Computed values

formula & space group & measured & theory & result \\
\hline
orthorhombic Ta$_{3}$N$_{5}$ & - & formation enthalpy -849.8 kJ/mol, or -1.101 eV/atom (powder, high-temperature oxide melt drop solution calorimetry) & BEEF-vdW & E$_{form}$ -0.98 eV atom⁻¹ \\
α-NbO$_{2}$ & I4$_{1}$/a, #88 & a = 13.7, c = 5.987 Å (low-temperature tetragonal, 298 K) & LDA & length of lattice vector a 13.508 angstrom; lattice constant c 5.965 angstrom \\